Computed values

As measured, GaP (F-43m) has a volume of 20.24 Å³/atom (diffraction).
Task: estimate the DFT-LDA result for zinc-blende gallium(III) phosphide.
Answer: cell volume per atom 19.6 Å³/atom

Q: What does GGA-PBEsol give for Ti2RuAl (space group P4/mmm, tetragonal)?
A: The cell volume per atom is 14.9 Å³/atom.

Task: estimate the PBE+D3 result for Rb2ICl (space group P4/mmm).
Answer: cell volume per atom 45.9 Å³/atom

Q: What does GGA-PBEsol give for zinc-blende SiGe (space group F-43m, cubic) (+1% biaxial strain parallel to (001))?
A: The cell volume per atom is 21.5 Å³/atom.

Q: What does rev-vdW-DF2 give for InB3N4 (space group P-43m, cubic)?
A: The cell volume per atom is 8.2 Å³/atom.

Q: What does GGA-PBE give for hexagonal niobium diboride?
A: The cell volume per atom is 9.3 Å³/atom.

Q: What does GGA-PBEsol give for BeCdSeTe (space group Pmm2, orthorhombic)?
A: The cell volume per atom is 24.8 Å³/atom.

As measured, unstrained MoP (P-6m2) has a volume of 14.35 Å³/atom (diffraction).
Task: estimate the DFT-LDA result for WC-type molybdenum phosphide (uniaxially strained by +0.75% along [1-100]).
Answer: cell volume per atom 14.0 Å³/atom

As measured, CdF2 (Fm-3m) has a volume of 13.03 Å³/atom (diffraction).
Task: estimate the PBEsol+D3 result for fluorite cadmium(II) fluoride (space group Fm-3m, cubic).
Answer: cell volume per atom 13.0 Å³/atom

Experiment gives KO3Br (R3m) a volume of 16.95 Å³/atom (diffraction).
Task: estimate the PBEsol+D3(BJ) result for KO3Br (space group R3m, rhombohedral).
Answer: cell volume per atom 15.8 Å³/atom

Task: estimate the PET-MAD-S 1.6 (machine-learned potential) result for magnesium germanium nitride (MgGeN2) (space group P3m1, trigonal) (+1.6% biaxial strain parallel to (0001)).
Answer: cell volume per atom 12.3 Å³/atom

Task: estimate the r2SCAN+D3(BJ) result for 2H-tin(IV) sulfide (space group P-3m1, trigonal) (under 6 GPa).
Answer: cell volume per atom 20.2 Å³/atom